Compound  Symmetry  Case  Method  Remark  Result  lab value
tellurium(IV) oxide(010)  P2_12_12_1  t_film = 7.4 Å  DFT (PBE)  doubtful: it includes the strain energy of another functional's geometry  surface energy σ 0.41 J m⁻²  -
PdPb2(100)  I4/mcm  t_film = 10.5 Å  DFT (PBE)  -  calculated bandgap 0.00 eV  bulk PdPb2 (I4/mcm): band gap 0 eV (a metal, no gap)